Calculated properties

YbBe₁₃ (Fm3̄c, no. 226) | r2SCAN | shear elastic modulus 129 GPa | E-modulus 276 GPa | Poisson coefficient 0.07 | density 3.68 g/cm^3 | bulk modulus B 107 GPa | A^U 0.08 [experimental value: density = 3.651 g/cm³ (X-ray density)]
Y3RuPd2 (P4/mmm) | r2SCAN | average volume of yttrium atoms by Bader partitioning 15.1 Å^3 | average volume of ruthenium atoms by Bader partitioning 26.3 Å^3 | average volume of palladium atoms by Bader partitioning 26.4 Å^3
LiVO₂F₂ (P2₁/m, no. 11) | r2SCAN+SOC | spin splitting ΔEVB 0.00 meV | spin-splitting parameter α of the valence band 0.00 eV Å | SOC-induced conduction-band spin splitting 0.00 meV | spin-splitting coefficient αCB 0.00 eV Å
SrMg₂Zn₃ (Cmcm, no. 63) | r2SCAN | average volume of strontium atoms by Bader partitioning 22.0 Å^3 | average volume of magnesium atoms by Bader partitioning 8.1 Å^3 | average volume of zinc atoms by Bader partitioning 32.2 Å^3
SrYCuSe₃ (Cmcm, no. 63) | r2SCAN shifted to the HSE06 gap | zero-frequency electronic refractive index 2.54 | electronic dielectric constant 6.47 | refractive index at 589 nm 2.75 | long-wavelength refractive-index anisotropy 0.072 | 589 nm birefringence 0.087 | direct-transition absorption onset at α = 1 × 10⁴ cm⁻¹ 2.62 eV
Cu₅ZnAl₂ (I4₁/amd, no. 141) | r2SCAN | Cu 3d contribution to N(EF) in states per eV per Cu atom 0.071 | Zn 3d contribution to N(EF) in states per eV per Zn atom 0.009 | Al 3p contribution to N(EF) in states per eV per Al atom 0.34
AgH₃F₆ (P1̄, no. 2) | HSE06 | calculated minimum vertical gap between the valence and conduction bands 2.30 eV | calculated band gap including spin-orbit coupling 2.27 eV
Zr₃Ir₂Zn (P4/mmm, no. 123) | r2SCAN | average volume of zirconium atoms by Bader partitioning 13.8 Å^3 | average volume of iridium atoms by Bader partitioning 23.7 Å^3 | average volume of zinc atoms by Bader partitioning 19.1 Å^3
K₃PaTa₂O₉ (P3̄m1, no. 164) | r2SCAN | volume 13.9 Å³/atom
RbIrCdIn2 (P4/mmm) | r2SCAN | real permittivity ε′ at 633 nm 15 | Im(ε) at 633 nm 11
La₂PSe (R3̄m, no. 166) | r2SCAN+rVV10 | 400–700 nm absorption cross section per volume of a sphere in water in the small-particle limit 8.2 μm²/μm³ | 700–1350 nm absorption cross section per volume of a sphere in water in the small-particle limit 24 μm²/μm³
PtSnO₄ (Cmmm, no. 65) | r2SCAN | electron effective mass for density of states calculations 0.31 mₑ | Nc at room temperature 4.4e+18 per cm³ | gap to the next-higher conduction band 2.98 eV | mh* 1.6 mₑ | density of states effective mass of holes 1.7 mₑ | valence-band effective DOS at room temperature 5.4e+19 per cm³
Zn2Cr5(PO4)6 (P-1) | r2SCAN+U shifted to the HSE06 gap | real part of the refractive index at 589 nm with the electric field 46° off the a axis 1.81 | refractive index at 32° from [001] at a wavelength of 589 nm 1.84 | principal refractive index at 589 nm (11° from b) 1.85
K₂CeAu₂Se₄ (C2/m, no. 12) | r2SCAN+rVV10 shifted to the HSE06 gap | zero-frequency electronic refractive index 2.85 | electronic dielectric constant 8.11 | refractive index at 589 nm 3.19 | long-wavelength refractive-index anisotropy 0.423 | 589 nm birefringence 0.545 | direct-transition absorption onset at α = 1 × 10⁴ cm⁻¹ 1.04 eV
CoZrBr6 (C2/c) | r2SCAN+U+rVV10 | EFG Vzz (Co) 8.09 ×10²¹ V/m² | quadrupole asymmetry parameter for cobalt 0.01 | magnitude of the Co quadrupole coupling constant 82.2 MHz | frequency of the uppermost Co NQR line 17.6 MHz | EFG Vzz (Zr) 0.184 ×10²¹ V/m² | quadrupole asymmetry parameter for zirconium 0.58
Y₄SiSeS₂ (P2/m, no. 10) | r2SCAN | ⟨q_Bader⟩(Y) 1.75 e | ⟨q_Bader⟩(Si) -2.17 e | ⟨q_Bader⟩(Se) -1.55 e | ⟨q_Bader⟩(S) -1.63 e
Sc₂Co₂Sn (Cmmm, no. 65) | r2SCAN | plasma energy 4.43 eV | RMS Fermi velocity 5.59 ×10⁵ m/s | figure of merit ρ0λ 15.1 ×10⁻¹⁶ Ω m² | lowest Drude plasma frequency 2.67 eV | ωp,max 5.20 eV | product of resistivity and electron mean free path along the most favourable axis 10.7 ×10⁻¹⁶ Ω m²
Ta₂VRh (Ama2, no. 40) | r2SCAN | interband contribution to ε2 at 3 eV 15 | interband contribution to ε2 at 5 eV 13
K₃TaS₄ (Pnma, no. 62) | r2SCAN+rVV10 | EFG Vzz (Ta) -3.63 ×10²¹ V/m² | quadrupole asymmetry parameter for tantalum 0.75 | magnitude of the Ta quadrupole coupling constant 278 MHz | frequency of the uppermost Ta NQR line 56.0 MHz
Y₃ScRu₄ (P4/mmm, no. 123) | r2SCAN | volume 18.7 Å³/atom
Rb₂Np₂PuTe₆ (C2/m, no. 12) | r2SCAN+rVV10 | E_form -1.33 eV/atom
Sc4BBr2Cl3 (C2/m) | r2SCAN | spectral extent of optical hyperbolicity 0.56 eV | average imaginary part of the interband relative permittivity (800–2500 nm) 1.3
trigonal cesium bismuth bromide | r2SCAN+rVV10 | volume 37.8 Å³/atom [experimental value: volume = 38.79 Å³/atom (diffraction)]
C₂H₅Cd₂N₅O₈S₂ (P1̄, no. 2) | r2SCAN+rVV10 | mh* (10° from b) 1.8 mₑ | hole effective mass at 15° from the normal to the bc plane 5.8 mₑ
As₂S₃O₁₂ (P2₁/c, no. 14) | r2SCAN+rVV10 | effective mass of holes in the b direction 3.2 mₑ | mh* (18° from a) 12 mₑ | hole mass 18° off the ab-plane normal 13 mₑ
Ca2PdCu3Sn4 (P-4m2) | r2SCAN | 400–700 nm absorption cross section per volume of a sphere in water in the small-particle limit 25 μm²/μm³ | 700–1350 nm absorption cross section per volume of a sphere in water in the small-particle limit 4.5 μm²/μm³
LaNiPdSi2 (I-4m2) | r2SCAN | 400–700 nm absorption cross section per volume of a sphere in water in the small-particle limit 21 μm²/μm³ | 700–1350 nm absorption cross section per volume of a sphere in water in the small-particle limit 8.2 μm²/μm³
Ba₂Sr₂Pt₃ (C2/m, no. 12) | r2SCAN | Ba 5d contribution to N(EF) in states per eV per Ba atom 0.33 | Sr 4d contribution to N(EF) in states per eV per Sr atom 0.42 | Pt 5d contribution to N(EF) in states per eV per Pt atom 0.072
C3H9BF3P (P21/m) | r2SCAN+rVV10 | effective mass of electrons at an angle of 4° to the crystallographic c axis 0.90 mₑ | b-axis electron effective mass 1.8 mₑ | effective mass of electrons at an angle of 4° to the normal of the (100) plane 4.3 mₑ
SrAuSn (P6̄m2, no. 187) | r2SCAN | volume 27.3 Å³/atom [experimental value: SrAuSn (Pnma): volume = 25.91 Å³/atom (diffraction)]
EuOsRhSi₂ (I4̄m2, no. 119) | r2SCAN | EFG Vzz (Si) -2.43 ×10²¹ V/m² | quadrupole asymmetry parameter for silicon 0.94
CoTa₃(PO₄)₆ (P1, no. 1) | r2SCAN+U | dNN(P–O) 1.48 Å | dNN(Co–O) 1.93 Å | dNN(Ta–O) 1.94 Å